CaO$_2$ (calcium dioxide) in Cmcm; HSE06; unit cell dimension a: 4.603 Å; unit cell dimension b: 8.133 Å; length of lattice vector c: 4.584 Å; ρ: 2.790 g/cc; ⟨d$_{NN}$⟩: 1.781 Å; vs experimental value: CaO2 (I4/mmm): density 3.23 g/cm³
vanadium molybdenum oxide (V$_2$MoO$_8$) in Cmm2; r2SCAN; unit cell dimension a: 3.641 Å; unit cell dimension b: 19.15 Å; ρ: 3.745 g/cc; ⟨d$_{NN}$⟩: 1.719 Å; longest V bond length in the first coordination shell: 2.006 Å; vs experimental value: a = 3.62, b = 19.4, c = 4.13 Å (diffraction, on the paper's own axes)
GaAlBP3 in P3m1, -0.75% biaxial strain in the (0001) plane; r2SCAN; unit cell dimension a: 3.619 Å; length of lattice vector c: 9.122 Å; ρ: 3.217 g/cc; ⟨d$_{NN}$⟩: 2.163 Å; minimum distance from P to its nearest neighbors: 1.974 Å; longest P bond length in the first coordination shell: 2.343 Å
NiAs-type titanium monosulphide; PBEsol; unit cell dimension a: 3.207 Å; length of lattice vector c: 6.407 Å; ρ: 4.651 g/cc; ⟨d$_{NN}$⟩: 2.448 Å; vs experimental value: a = 3.3, c = 6.44 Å (NiAs type, X-ray diffraction), density 4.57 g/cm³ (x-ray)
magnesium zinc sulfide (MgZnS$_2$) in I$\bar{4}$2d, at 4 GPa; r2SCAN; unit cell dimension a: 5.444 Å; length of lattice vector c: 10.81 Å; ρ: 3.189 g/cc; ⟨d$_{NN}$⟩: 2.329 Å; minimum distance from Zn to its nearest neighbors: 2.306 Å; longest Zn bond length in the first coordination shell: 2.306 Å
GeInTe$_2$ in R$\bar{3}$m; r2SCAN; unit cell dimension a: 4.308 Å; length of lattice vector c: 21.16 Å; ρ: 6.484 g/cc; ⟨d$_{NN}$⟩: 3.025 Å; minimum distance from Te to its nearest neighbors: 3.001 Å; longest Te bond length in the first coordination shell: 3.098 Å
A15 Mo$_3$Sn; r2SCAN; unit cell dimension a: 5.093 Å; ρ: 10.22 g/cc; ⟨d$_{NN}$⟩: 2.622 Å; vs experimental value: a = 5.094 Å (A15)
yttrium scandium indium nitride (Y$_2$ScInN$_4$) in Cmmm; r2SCAN; unit cell dimension a: 6.701 Å; unit cell dimension b: 9.528 Å; length of lattice vector c: 3.373 Å; ρ: 6.071 g/cc; ⟨d$_{NN}$⟩: 2.336 Å; minimum distance from In to its nearest neighbors: 2.408 Å
InN (indium mononitride) in F$\bar{4}$3m; r2SCAN; unit cell dimension a: 4.999 Å; ρ: 6.849 g/cc; ⟨d$_{NN}$⟩: 2.165 Å; minimum distance from In to its nearest neighbors: 2.165 Å; longest In bond length in the first coordination shell: 2.165 Å; vs experimental value: a = 4.98 Å (3C, 298 K), density 6.97 g/cm³ (cubic, X-ray)
PbO2 in Pnnm, at 4.5 GPa; PBEsol; unit cell dimension a: 4.887 Å; unit cell dimension b: 4.928 Å; length of lattice vector c: 3.393 Å; ρ: 9.723 g/cc; ⟨d$_{NN}$⟩: 2.146 Å; minimum distance from Pb to its nearest neighbors: 2.146 Å; vs experimental value: PbO2 (tetragonal, P42/mnm) at ambient pressure: density 9.38 g/cm³
lanthanum iron zinc oxide (La$_2$FeZnO$_6$) in R$\bar{3}$, at 5 GPa; PBEsol; unit cell dimension a: 5.455 Å; length of lattice vector c: 12.95 Å; ρ: 7.394 g/cc; ⟨d$_{NN}$⟩: 1.983 Å; minimum distance from La to its nearest neighbors: 2.399 Å; longest La bond length in the first coordination shell: 2.720 Å
intermetallic RuAl$_2$ in Fddd, at 4 GPa; PBEsol; unit cell dimension a: 4.668 Å; unit cell dimension b: 7.911 Å; length of lattice vector c: 8.720 Å; ρ: 6.396 g/cc; ⟨d$_{NN}$⟩: 2.551 Å; minimum distance from Ru to its nearest neighbors: 2.551 Å; vs experimental value: RuAl2 (orthorhombic TiSi2 type, Fddd): a = 8.011, b = 4.716, c = 8.788 Å (ceramic, powder XRD, on the paper's own axes); RuAl2 (Fddd) at ambient pressure: density 6.206 g/cm³ (X-ray)